With GGA-PBE, we obtain for copper(I) selenide (space group Pn3̄m) (at 1.5 GPa) (remark: doubtful) a directional harmonic mean hole mass ⟨1/mh*⟩⁻¹ of 0.775 m0. Measurements on Cu2Se (α, Fm-3m) at ambient pressure find a hole mass of 0.5 m_e.

With PBE+D3(BJ), we obtain for Li₃Ag (space group Fm3̄m) a calculated band gap Eg of 0.00 eV.

Calculations on MgNiF₄ (space group Cmmm) with GGA-PBE yield a mean atomic volume of 11.4 A^3/atom.

With PET-MAD-S 1.6 (machine-learned potential), we obtain for NbTiO₄ (space group Pmn2₁) an isotropic shear modulus μ (Hill approximation) of 88.25 GPa, an E_Hill of 233.5 GPa, a ν_VRH of 0.323, a polycrystalline P-wave velocity of 8.119 km/s, a speed of sound (shear waves, polycrystal) of 4.154 km/s and a ΘD (elastic) of 621.4 K.

Calculations on ordered Ga₀.₂₅Al₀.₇₅N (space group P4̄3m) with DFT-LDA yield a calculated band gap Eg of 3.41 eV. Experiment gives Ga0.25Al0.75N (alloy, wurtzite, P63mc) a band gap of 5.25 eV (film, 300 K, deep-UV photoluminescence).

Calculations on L12 TaRh₃ with SevenNet-0 (machine-learned potential) yield a frequency of the lowest Γ-point optical mode (negative values denote imaginary frequencies) of 64.60 cm⁻¹.

With r²SCAN, we obtain for TiNbSi₄ (space group F222) (+1.6% uniaxial strain along [100]) an electronic density of states near the Fermi level (within about 0.2 eV) of 0.233 states/eV per atom.

Calculations on LiZnN (space group P21/c) with SevenNet-l3i5+D3(BJ) (machine-learned potential) yield an isotropic shear modulus μ (Hill approximation) of 36.95 GPa, an E_Hill of 95.89 GPa, a maximum phonon frequency at Γ (simulation cell) of 620.6 cm⁻¹, a ν_VRH of 0.297, a polycrystalline P-wave velocity of 5.396 km/s and a speed of sound (shear waves, polycrystal) of 2.898 km/s.

With rVV10, we obtain for TiCrO2Cl2 (space group Pmm2) a unit-cell parameter a of 3.285 Å, a lattice constant b of 3.877 Å, a unit-cell edge length c of 7.809 Å, a mass per unit volume of 3.384 g cm⁻³ and an average nearest-neighbor distance of 2.128 Å.

Calculations on ordered Mg₀.₁Cd₀.₁Zn₀.₈Se (space group P3m1) with GGA-PBEsol yield a calculated Eg (direct) of 0.934 eV.

With DFT-LDA, we obtain for CrPCl (space group P3m1) (on the lattice of CrAsCl) a magnetization M of 0.67 Bohr magnetons per atom.

Calculations on ordered Sc₀.₂₅Ga₀.₂₅Al₀.₅N (space group P4/mmm) with r²SCAN yield a second-order elastic constant C13 of 171.1 GPa, a second-order elastic constant C33 of 414.1 GPa, a second-order elastic constant C44 of 240.3 GPa, a ν_VRH of 0.199, a polycrystalline P-wave velocity of 9.880 km/s and a speed of sound (shear waves, polycrystal) of 6.055 km/s.

Calculations on WSiC2 (space group P3m1) with GGA-PBEsol yield a formation enthalpy of 0.20 eV atom⁻¹.

Calculations on perovskite potassium tantalate (started as P4/mbm) with DFT-LDA yield a ΔE relative to Pnma of -299.7 meV/atom.

Calculations on HgPbO3 (space group R32) (+2% biaxial strain in the (0001) plane, other dimensions held) with GGA-PBE (remark: doubtful) yield an electronic density of states near the Fermi level (within about 0.2 eV) of 0.150 states/eV per atom.

With EAM (force field), we obtain for Fe (space group Fm-3m) (+1.6% biaxial strain in the (001) plane, other dimensions held) a strain energy per atom of 4.231 meV/atom and a mean in-plane stress σ∥ (positive = tensile) of 3.377 GPa.

With r²SCAN, we obtain for Ge₄ScBi₃Te₁₀ (space group Pm) a mean atomic volume of 32.7 A^3/atom.

With SCAN, we obtain for titanium nitride (-2% biaxial strain in the (001) plane) a calculated band gap Eg of 0.00 eV. Measurements on unstrained TiN (rock-salt (B1), Fm-3m) find a band gap of 0 eV (a metal, no gap).

With B3LYP+D3(BJ)-ATM, we obtain for LuYGa₂O₆ (space group Imm2) a calculated band gap Eg of 5.90 eV.

With GGA-PBEsol, we obtain for CoTi (space group Pm3̄m) (on the lattice of CoAl) an average nearest-neighbor distance of 2.444 Å and an average nearest-neighbor distance at the 8-coordinate Ti site of 2.444 Å.

With DFT-LDA, we obtain for CuSnO₂ (space group P4mm) an electronic density of states near the Fermi level (within about 0.2 eV) of 0.379 states/eV per atom and a mean magnitude of the group velocity on the Fermi surface of 3.732 10⁵ m/s.

Calculations on ordered PbZr₀.₅Ti₀.₅O₃ (space group P4/mmm) (at 9 GPa) with r²SCAN yield a unit-cell parameter a of 4.010 Å, a unit-cell edge length c of 7.942 Å, a mass per unit volume of 8.445 g cm⁻³, an average nearest-neighbor distance of 2.119 Å, a minimum first-shell coordination distance d_min of Pb of 2.752 Å and a maximum first-shell bond length around lead of 2.893 Å.

With r²SCAN, we obtain for ordered Mg₀.₄Hg₀.₆O (space group Imm2) a conduction-band effective mass of 0.31 m0.

Calculations on GeSi3 (space group C2) (-1.5% biaxial strain in the (001) plane) with MACE-MPA-0 (machine-learned potential) (remark: without LO-TO splitting) yield a highest Γ-point phonon frequency of 424 cm⁻¹. Experiment gives Si0.75Ge0.25 (diamond-type random alloy, Fd-3m) a highest zone-centre phonon of 502 cm⁻¹ (film, 300 K, Raman scattering).

With PET-OMAD-S (machine-learned potential), we obtain for Cd₂ZnSeTe₂ (space group P3m1) (+0.75% biaxial strain in the (0001) plane) a mean atomic volume of 30.4 A^3/atom.

With GGA-PBEsol, we obtain for rock-salt lead telluride (space group Fm3̄m) (remark: without LO-TO splitting) a highest Γ-point phonon frequency of 45 cm⁻¹. As measured, it has a highest zone-centre phonon of 31.69 cm⁻¹ (300 K, zone-centre TO phonon).

With GGA-PBEsol, we obtain for B₇N₄P₃ (space group R3m) (-1.5% biaxial strain in the (0001) plane) a unit-cell parameter a of 2.799 Å, a unit-cell edge length c of 49.64 Å, a mass per unit volume of 3.324 g cm⁻³, an average nearest-neighbor distance of 1.649 Å, a minimum first-shell coordination distance d_min of P of 1.806 Å and a maximum first-shell bond length around phosphorus of 1.976 Å.

Calculations on ordered In₀.₅Ga₀.₅N (space group P3m1) (-1.2% uniaxial strain along [0001]) with GGA-PBEsol yield a strain energy per atom of 1.600 meV/atom and a uniaxial tensile stress (negative in compression) of -3.100 GPa.

With DFT-LDA, we obtain for VCl2Br2 (space group Cm) (at 3 GPa) a magnetization M of 0.20 Bohr magnetons per atom.

Calculations on MoRu (space group P6̄m2) with PW91 yield a mean atomic volume of 14.8 A^3/atom.

With GGA-PBEsol, we obtain for MnPt₂CoB₂ (space group Cm) (+3.6% biaxial strain in the (001) plane) a mean atomic volume of 10.9 A^3/atom.

Calculations on ordered NaSbTe₀.₅Se₁.₅ (space group Pm) with PET-OMat-S (machine-learned potential) yield a mean atomic volume of 28.0 A^3/atom.